HfZrO4 (space group P-4m2) (+1.2% shear strain between [001] and [110]) was studied in AM05, where its strain-induced change in total energy equals 0.165 meV/atom and its shear stress equals 0.343 GPa. Within MACE-MPA-0 (machine-learned potential), ReB4 (space group Immm) (remark: without LO-TO splitting) is found to have a top zone-centre optical mode of 706 cm-1. ordered Cs0.5Na0.5F (space group P4/mmm) was studied in DFT (PBE), where its C33 equals 52.59 GPa and its C44 equals 9.83 GPa. Within PET-MAD-S 1.6 (machine-learned potential), Al4NP3 (space group P-43m) is found to have a formation energy of -0.77 eV/atom. Within PW91, a free-standing 2D crystal of MoNbS4 (remark: doubtful: it includes the strain energy of another functional's geometry) is found to have a formation energy of -0.98 eV/atom. Br4P4V5 (space group Cm) ((001) biaxial strain, ε∥ = +2%, ε⊥ = 0) was studied in MACE-MPA-0 (machine-learned potential), where its strain-induced change in total energy equals 3.079 meV/atom and its mean in-plane stress σ∥ (positive = tensile) equals 1.183 GPa. Ge2O6TiZr (space group P4mm) was studied in GW (G₀W₀@PBE), where its calculated minimum direct band gap equals 3.428 eV. Hf2Mg3O7 (space group Cmc21) (+1.5% (001) biaxial strain) was studied in LAK, where its electron band mass equals 0.45 m₀. Within DFT (PBE), a free-standing 2D crystal of In6SSe5 (in-plane εxx = εyy = +1%) is found to have a strain-induced change in total energy of 1.346 meV/atom, an average in-plane stress (tensile positive) of 0.617 N/m and a hole effective mass (harmonic mean over directions) of 3.426 m₀. Within HSEsol, a sheet of BiSbS3 is found to have an E_vac − E_CBM of 5.16 eV. Within DFT (PBE), 2H-CSi ((0001) biaxial strain, ε∥ = +1%, ε⊥ = 0) is found to have a static dielectric constant ε0 of 10.7. When unstrained CSi (α, P63mc) is measured, the static permittivity is 9.7 (298 K, DC). Al3GaO8Zn2 (space group R-3m) was studied in SevenNet-0 (machine-learned potential), where its lowest optical-branch frequency at the BZ center (negative for an imaginary mode) equals 165.9 cm-1. Within RPBE, wurtzite MgTe (space group P63mc) (+1.6% (11-20) biaxial strain) is found to have a calculated minimum direct band gap of 2.368 eV. When unstrained MgTe (β, wurtzite, P63mc) is measured, the band gap is 3.49 eV (direct). Within r2SCAN meta-GGA, Ca3SiO (space group Pm-3m) is found to have a cell volume per atom of 20.9 Å³/atom. In the lab, Ca3SiO (Pnma) shows a volume of 20.98 Å³/atom (diffraction). Within HSE06@PBE, strontiofluorite (F2Sr) is found to have a calculated minimum direct band gap of 9.175 eV. TaNbO4 (space group Pmmm) (at 9 GPa) was studied in r2SCAN+rVV10, where its density of states N(E) averaged over approximately EF ± 0.4 eV equals 0.369 states/eV per atom.